Computed values

orthorhombic ordered Mg0.5Zn0.5F2 in Cmmm, #65, -1.5% biaxial strain parallel to (001) | LDA | volume 10.6 Å³/atom
hexagonal ordered Si0.25Ge0.75 in P-6m2, #187, -1% uniaxial strain parallel to [1-100] | MACE-MPA-0 (machine-learned potential) | volume 22.6 Å³/atom
monoclinic RuCo2NiSi8 in P2/m, #10, -2.4% biaxial strain parallel to (100) | SevenNet-l3i5 (machine-learned potential) | volume 13.3 Å³/atom
rhombohedral MgCr4S8 in R3m, #160, +4.5% uniaxial strain parallel to [11-20] | GGA-PBE | volume 18.6 Å³/atom
Ag | MACE-MPA-0 (machine-learned potential) | volume 18.0 Å³/atom [measured: volume = 17.05 Å³/atom (293 K, diffraction)]
monoclinic ordered Mg0.25Cd0.25Zn0.5Te in Cm, #8, +1.5% biaxial strain parallel to (001) | r²SCAN | volume 31.9 Å³/atom
hexagonal InB2Sb3 in P-6m2, #187 | PBE+D3(BJ) | volume 22.4 Å³/atom
CsBiF6 in R-3 | GGA-PBEsol | volume 19.2 Å³/atom [measured: volume = 18.78 Å³/atom (diffraction)]
tetragonal ZrSe2 in P4_2/nmc, #137 | GFN1-xTB (tight binding) | volume 23.9 Å³/atom
hexagonal diamond Si in P63/mmc, +4.5% biaxial strain in the (0001) plane | optB86b-vdW | volume 21.9 Å³/atom [measured: unstrained Si (Fd-3m): volume = 20.02 Å³/atom (298 K, diffraction)]
trigonal Ge2SbGaTe5 in P3m1, #156 | rev-vdW-DF2 | volume 28.4 Å³/atom
monoclinic SiCO4 in P2, #3, +4.5% biaxial strain parallel to (001) | GGA-PBEsol | volume 10.2 Å³/atom
rhombohedral Ti2NbRu4Al in R-3m, #166, -0.8% biaxial strain parallel to (11-20) | GGA-PBE | volume 14.6 Å³/atom
cubic TlBiO3 in Pm-3m, #221 | PET-OMat-S (machine-learned potential) | volume 16.2 Å³/atom
β-Si3N4, +2.4% uniaxial strain parallel to [11-20] | PET-OMat-S (machine-learned potential) | volume 10.7 Å³/atom [measured: unstrained Si3N4 (P63/m): volume = 10.39 Å³/atom (150 K, diffraction)]
Ag3Bi in P-6m2 | GGA-PBEsol | volume 20.7 Å³/atom